Calculated properties

Formula  Symmetry  Case  Theory  Remark  Result  lab value
Ca2AuSb  Fm-3m  -  vdW-DF3-opt2  -  mean atomic volume 25.7 Å³ per atom  -
C40 VSi2  -  +1.2% strain applied along the [11-20] axis  r2SCAN  -  softest optical mode frequency at q = 0 (negative if unstable) 158.3 cm⁻¹  -
Hf2Ti2Al3  P6/mmm  -  PBEsol  -  mean atomic volume 17.2 Å³ per atom  -
Cs3At2IBr3Cl3  Cm  -  r2SCAN+D3(BJ)-ATM  doubtful  mh* (harmonic average over directions) 1.406 m0  -
HfSiO4  Pnc2  using the SiGeO4 cell parameters  r2SCAN  -  mean distance to the closest neighbouring atom 1.695 Å; average Hf-site bond length (6 nearest neighbors) 1.985 Å  -
ScAlO3  P21/m  -  TASK  -  electron band mass 3.15 m0  -
chalcopyrite CuInTe2  -  -  PBEsol  -  softest optical mode frequency at q = 0 (negative if unstable) 48.08 cm⁻¹; κl,avg (300 K) 8.514 W/m·K; lattice contribution to the thermal conductivity normal to the c axis at 300 K 8.636 W/m·K; average lattice thermal conductivity of the isotopically pure crystal at 300 K 8.640 W/m·K  thermal conductivity = 4.9 W/(m K) (chalcopyrite, 300 K), thermal conductivity = 4.8 W/(m K) (300 K, less the electrons' part)
LiNbO3-type ZnGeO3  R3c  -  r2SCAN  -  εs 17.9  -